Computed values

We ran WC on LaAgCdP2 (P3m1) and found that its electron effective mass m* is 0.37 m_0.
When Ca2La2Zn2Al (R-3m) (superlattice, 2/2 stacking) is calculated with r²SCAN, the DOS within ~0.4 eV of EF is 0.960 states/eV per atom.
When GdYIn2Al4 (P4/mmm) (superlattice, 1/1 stacking) is calculated with r²SCAN (remark: doubtful: it includes the strain energy of another functional's geometry), the formation energy from the elements is -0.41 eV atom⁻¹.
When CrFePt2 (Pmm2) is calculated with r²SCAN (remark: not the ground state), the calculated electronic band gap is 0.00 eV.
When AgLaPt2Al2 (P-3m1) is calculated with r²SCAN+SOC, the cell volume per atom is 19.3 A^3/atom.
When Ni5CuSb2 (R-3m) is calculated with PBEsol, the DOS within ~0.4 eV of EF is 0.604 states/eV per atom.
When GeS2 (phase not stated) is measured, the formation enthalpy is -125.4 kJ/mol (298 K). When CdI2-type GeS2 is calculated with PET-OMAD-S+D3(BJ) (machine-learned potential) (remark: doubtful: it relaxed to a cell whose proportions differ from the given one's by over 8%), the formation energy from the elements is -0.45 eV atom⁻¹.
When a nanosheet of SrH2S2 (180°-twisted bilayer, H-on-H stacking) is calculated with HSE12s, the electron affinity χ is 1.28 eV.
In experiments on HgTe (4-coordinated), the bulk modulus is 42.3 GPa. When wurtzite HgTe is calculated with PET-OMat-S+D3(BJ) (machine-learned potential), the B0 is 41 GPa.
When TaNi (Pmma) is calculated with WC, the DOS within ~0.4 eV of EF is 0.967 states/eV per atom.
When In4HgSeTeS (P2/m) (superlattice, 3/3 stacking) is calculated with r²SCAN, the avg. distance from Te to its 6 NNs is 3.109 Å and the avg. distance from S to its 6 NNs is 2.898 Å.
We ran rMS-RPBEl on Ag5Sn (Cmmm) and found that its DOS within ~0.4 eV of EF is 0.294 states/eV per atom.
We ran HSE06 on HgSnSe (Cmme) (remark: doubtful: it includes the strain energy of another functional's geometry) and found that its formation energy from the elements is -0.25 eV atom⁻¹.
When ordered Co2Zr0.5Ti0.5Si2 (P4/mmm) (superlattice, 1/1 stacking) is calculated with BLYP, the DOS within ~0.4 eV of EF is 0.617 states/eV per atom.
When ordered CeAuSi0.5Ge0.5 (P3m1) (superlattice, 1/1 stacking) is calculated with PBEsol, the calculated electronic band gap is 0.00 eV.
When Sc2Ru3Co (R-3m) is calculated with HSE06, the formation energy from the elements is -0.43 eV atom⁻¹.
We ran HSE06 on NbPtSi (Pnma) and found that its DOS within ~0.4 eV of EF is 0.411 states/eV per atom.
We ran PBEsol on Zr4Mn3Rh (P4/mmm) and found that its DOS within ~0.4 eV of EF is 0.950 states/eV per atom, its spin polarisation near the Fermi level is -32.49 % and its highest spin magnetic moment among all atomic sites is 1.008 μ_B.
When WC2 (R-3m) is calculated with PBEsol, the calculated electronic band gap is 0.00 eV.
When Pt2Cu3Ag3 (R-3m) (superlattice, 1/1 stacking) is calculated with PBEsol, the DOS within ~0.4 eV of EF is 0.410 states/eV per atom.
When TiTaRe2Mo2 (Pm) (superlattice, 2/2 stacking) is calculated with r²SCAN, the formation energy from the elements is -0.09 eV atom⁻¹.
We ran MACE-MPA-0 (machine-learned potential) on Ta2Cu3Ni3 (P-6m2) and found that its B0 is 171 GPa.
When CuNi (P-3m1) (2 + 2 superlattice) is calculated with r²SCAN, the magnetic moment is 0.28 μB/atom.
We ran r²SCAN-L on NaAgCdSeS (P3m1) (2 + 2 superlattice) (remark: doubtful: the gap is so narrow that the bands may be crossed or inverted) and found that its calculated electronic band gap is 0.09 eV.
We ran r²SCAN-L on WCrNi (Imma) (remark: doubtful: it includes the strain energy of another functional's geometry) and found that its formation energy from the elements is 0.08 eV atom⁻¹.
When Co8FeAg (P2/m) (superlattice, 1/1 stacking) is calculated with r²SCAN, the formation energy from the elements is 0.13 eV atom⁻¹.
Measurements on YTaO4 (M' monoclinic, P2/c) find a formation enthalpy of -2067 kJ/mol (powder, 298 K, oxide melt solution calorimetry with literature oxide enthalpies). When YTaO4 (Cmc21) is calculated with PBEsol, the formation energy from the elements is -3.28 eV atom⁻¹.
We ran LDA on LiPdAu (Imma) (superlattice, 1/1 stacking) and found that its DOS within ~0.4 eV of EF is 0.375 states/eV per atom.
We ran r²SCAN+D3(BJ) on TaSeS (R3m) (superlattice, 2/2 stacking) and found that its density is 7.815 g cm⁻³, its average nearest-neighbor distance ⟨dNN⟩ is 2.530 Å, its unit-cell parameter a is 3.383 Å, its unit-cell parameter c is 37.55 Å, its avg. distance from Se to its 3 NNs is 2.579 Å and its avg. distance from S to its 3 NNs is 2.482 Å.
We ran PBEsol on HfFeZn2Ag2 (P-4m2) (superlattice, 2/2 stacking) and found that its B0 is 129 GPa.
We ran HSE06 on CsCl-type MgLi and found that its formation energy from the elements is -0.07 eV atom⁻¹.
When TaMoV2C2 (Pm) is calculated with PET-OMat-S (machine-learned potential), the formation energy from the elements is -0.45 eV atom⁻¹.